PBEsol run on (010)-oriented orthorhombic InGaAlSb3 surface (Imm2), 4.4-Å-thick slab finished: mean distance to the nearest neighbour = 2.650 Å, distance between the film's outermost nuclei = 3.648 Å, shortest distance between two atoms = 2.604 Å
revPBE+D3(BJ) run on KRbAl2Ge2O8 (P3) (remark: doubtful: the cell and its end members may not have kept one structure) finished: energy of mixing from RbAlGeO4 and KAlGeO4 in the P63 structure = 1.475 meV/atom
PBE run on (010)-oriented cubic palladium diselenide surface (Pa-3), 9.4-Å-thick slab finished: surface energy = 0.21 J/m2
r2SCAN run on Hf2CSi (Pmn21), (100) surface, 4.8 Å film (remark: doubtful: it includes the strain energy of another functional's geometry) finished: surface energy = 2.49 J/m2
RPBE run on hexagonal WRu (P-6m2), neutral Ru antisite on the W site (Ru(W)), supercell size: 36 atoms, chemical potential limit: Ru-rich (remark: doubtful: it includes the strain energy of another functional's geometry) finished: defect formation energy = -0.59 eV
r2SCAN run on TaNbRu2 (P4/mmm), (110) surface, 4.3 Å film finished: work function = 4.40 eV
PBEsol run on ScInN2 (P2/m), C substituting for N (site 3 of 4), 1 in 12 (remark: doubtful) finished: substitution energy = 3.54 eV
PBE+D4 run on monoclinic MgZnCl4 (P2/m), neutral Cl vacancy defect (v(Cl)) (next to 1 Mg and 2 Zn), 24-atom cell, μi = μi(pure element) (remark: doubtful: it includes the strain energy of another functional's geometry) finished: defect formation energy = 4.07 eV
r2SCAN run on cubic Mg3La (Fm-3m) finished: bulk modulus = 39 GPa
r²SCAN+D3(BJ)-ATM+SOC run on orthorhombic CdHg2S3 (Cmc2_1) (remark: doubtful: it includes the strain energy of another functional's geometry) finished: energy of formation = -0.47 eV/atom
HSE06@PBE run on Hf3ZrSSe7 (Cm), sheet, 1 layer finished: calculated smallest direct gap = 1.312 eV
PET-MAD-S 1.6 (machine-learned potential) run on monoclinic Au3Al2GaTe6 (Cm) finished: shear modulus (Hill average) = 14.52 GPa, Young's modulus (Hill average) = 39.62 GPa, highest zone-centre vibration of the computed cell = 330.7 cm⁻¹, energy of mixing from AuGaTe2 and AuAlTe2 in the R3m structure = -1.515 meV/atom, Poisson's ratio (Hill average) = 0.364, longitudinal speed of sound in a polycrystal = 3.194 km/s
WC run on tetragonal Li3TlTeSe2 (P4/mmm) (remark: doubtful: it includes the strain energy of another functional's geometry) finished: energy of mixing from Li3TlTe3 and Li3TlSe3 in the Pm-3m structure = 20.31 meV/atom
PBE run on InGaSSe, Pb-for-In substitution (Pb(In)) in a sheet, 1 of 9 replaced (remark: doubtful) finished: net spin moment of the cell = 0.500 μB, largest spin moment on one atom = 0.091 μB
SevenNet-l3i5 (machine-learned potential) run on orthorhombic Ti2SiGeO8 (Immm) finished: volume = 9.8 Å³/atom
vdW-DF run on (10-10)-oriented trigonal CoNi2Si6 surface (P-3m1), 6.6-Å-thick slab finished: density of states within about 0.2 eV of the Fermi level = 0.524 states/eV per atom
PBEsol run on PdNiGeSi (Pmn21) finished: density of states within about 0.2 eV of the Fermi level = 0.324 states/eV per atom
SCAN run on Al3Sb2As (P3m1), (11-20) surface, 8.6 Å film finished: ionization energy = 5.21 eV
PBEsol run on orthorhombic TiTaO4 (Pmma) finished: volume = 17.6 Å³/atom
PET-OMAD-S (machine-learned potential) run on orthorhombic Ta2NbGe6 (C222) finished: shear modulus (Hill average) = 105.4 GPa, Young's modulus (Hill average) = 257.6 GPa, Poisson's ratio (Hill average) = 0.222, longitudinal speed of sound in a polycrystal = 5.332 km/s, transverse speed of sound in a polycrystal = 3.186 km/s, elastic Debye temperature = 418.1 K
PBE+D3(BJ) run on rhombohedral HfZr2Se6 (R-3), two-dimensional (2D) nanosheet, 3-layer stack (remark: doubtful: the gap is so narrow that the bands may be inverted) finished: mean electron mass = 0.34 m_e
LDA run on (10-10)-oriented gallium(III) nitride surface, 8.3-Å-thick slab finished: electron affinity = 4.41 eV; vs observed: electron affinity = 4.06 eV ((10-10) face, scanning tunnelling spectroscopy in vacuum)
rev-vdW-DF2 run on ZrOS (P3m1), sheet, 1 layer finished: calculated band gap = 1.81 eV
PBEsol run on KNa2SbS4 (I-42m), (001) surface, 3.9 Å film finished: surface energy = 0.20 J/m2